Simulation summary

cubic perovskite cesium lead chloride | PBE | volume per atom: 37.5 Å³/atom [experiment: volume = 35.22 Å³/atom (diffraction)]